We ran GW (G0W0@HSE06) on LaTaO4 (space group C2/c) and found that its theoretical minimum direct band gap is 6.399 eV.

We ran HSE06 hybrid DFT on potassium calcium bromide (space group Cmcm) (-2.25% biaxial strain in the (001) plane, other dimensions held) (remark: without LO-TO splitting) and found that its ω_max(Γ) is 219 1/cm.

In the lab, unstrained NiSi2 (Fm-3m) shows a volume of 13.17 Å³/atom (diffraction). We ran r2SCAN meta-GGA on fluorite-type nickel disilicide (-1.5% biaxial strain in the (110) plane) and found that its mean atomic volume is 12.8 A^3/atom.

We ran r2SCAN meta-GGA on Sn2Cd2AsSb3 (space group C2) and found that its enthalpy of formation is -0.11 eV/atom.

When Sr4S2BrCl3 (space group Cm) is calculated with PET-MAD-S 1.6 (machine-learned potential), the lowest Γ-point phonon frequency excluding acoustic modes (imaginary reported as negative) is 63.62 1/cm.

We ran r2SCAN meta-GGA on MgRbSbI6 (space group P312) (at 8 GPa) and found that its volume strain ε_V is -26.12 %.

When Pt4Rh3Ru (space group P4/mmm) (on the lattice of RuRh3Al4) is calculated with HSE12, the mean density of states in a window of roughly ±0.2 eV centred on E_F is 0.586 states/eV per atom.

When ordered AlSb0.6As0.4 (space group Cm) (+1.5% biaxial strain in the (001) plane) is calculated with HSE06 hybrid DFT (remark: without LO-TO splitting), the ω_max(Γ) is 344 1/cm.

When CuIn (space group P6_3/mmc) is calculated with r2SCAN meta-GGA (remark: without LO-TO splitting), the ω_max(Γ) is 245 1/cm.

We ran PET-OMAD-S (machine-learned potential) on BiAuCaSr (space group F-43m) and found that its mean atomic volume is 28.2 A^3/atom.

When Zr2YN3 (space group P-3m1) is calculated with MACE-MPA-0 (machine-learned potential), the K_0 is 212 GPa.

We ran DFT (PBEsol) on In2GaAl3Sb6 (space group C222) and found that its lowest Γ-point phonon frequency excluding acoustic modes (imaginary reported as negative) is 42.48 1/cm, its average κ_L at 300 K is 12.58 W m⁻¹ K⁻¹ and its κ_l,avg (300 K, no isotope scattering) is 12.65 W m⁻¹ K⁻¹.

When LaYSeTe (space group R3m) is calculated with DFT (PBEsol), the (ρλ)_avg over directions is 26.31 10⁻¹⁶ Ω m², the in-plane ρ_0 × λ (⊥ c) is 20.87 10⁻¹⁶ Ω m², the isotropic Poisson ratio (VRH) is 0.312, the polycrystalline longitudinal sound velocity is 4.139 km s⁻¹, the transverse elastic wave velocity in the polycrystal is 2.162 km s⁻¹ and the Debye temperature from elastic constants is 238.2 K.

We ran rSCAN on InNaCs2I4 (space group P2/m) and found that its theoretical minimum direct band gap is 3.162 eV.

As measured, HgSe (zincblende, F-43m) has a density of 8.24 g/cm³. We ran r²SCAN+D3(BJ) on cinnabar-type HgSe (space group P3221) and found that its a is 4.317 Å, its unit-cell edge length c is 9.808 Å, its mass density is 8.799 g/cm³, its average nearest-neighbor distance is 2.518 Å, its shortest Se nearest-neighbour distance is 2.518 Å and its d_max from Se to its first coordination shell is 2.518 Å.

We ran PET-OMAD-S (machine-learned potential) on LaNaSe2 (space group P-3m1) and found that its mean atomic volume is 28.5 A^3/atom.

When Ga2In3As4Sb (space group R3m) (+1% biaxial strain in the (0001) plane) is calculated with DFT (PBEsol) (remark: without LO-TO splitting), the ω_max(Γ) is 250 1/cm.

We ran DFT (PBEsol) on ZrBi2BaO6 (space group R-3) (at 3 GPa) and found that its theoretical energy band gap is 2.49 eV.

We ran PET-OMat-S (machine-learned potential) on Ti2WTaC4 (space group P3m1) and found that its enthalpy of formation is -0.22 eV/atom.

We ran Stillinger-Weber (force field) on ordered Zn0.2Hg0.8Se (space group I-4m2) (remark: without LO-TO splitting) and found that its ω_max(Γ) is 301 1/cm.

When Ti2TaAl5 (space group I4/mmm) is calculated with DFT (PBEsol), the mean density of states in a window of roughly ±0.2 eV centred on E_F is 0.626 states/eV per atom, the Hill-averaged shear modulus G_H is 79.81 GPa, the E_VRH is 198.3 GPa, the elastic constant C11 is 195.3 GPa, the elastic constant C12 is 102.8 GPa and the elastic constant C13 is 87.62 GPa.

When Ga3Ir3TiHf2Mg3 (space group Imm2) (+1.2% biaxial strain in the (001) plane) is calculated with PET-OMAD-S (machine-learned potential), the energy relative to the unstrained structure is 0.950 meV/atom and the average in-plane stress (σ_xx + σ_yy)/2 (tensile > 0) is 0.827 GPa.

When ZrHf2S4Te2 (space group P3m1) (at 4 GPa) is calculated with r2SCAN meta-GGA, the theoretical energy band gap is 0.00 eV.

When Co3Ta8C (space group P422) is calculated with r²SCAN+rVV10, the enthalpy of formation is -0.15 eV/atom.